Tl4Pd3Cl10 (I-42d): theory against experiment

Volume. Calculations give 25.48 Å³/atom with r2SCAN+rVV10. Experiment gives 26.48 Å³/atom (diffraction).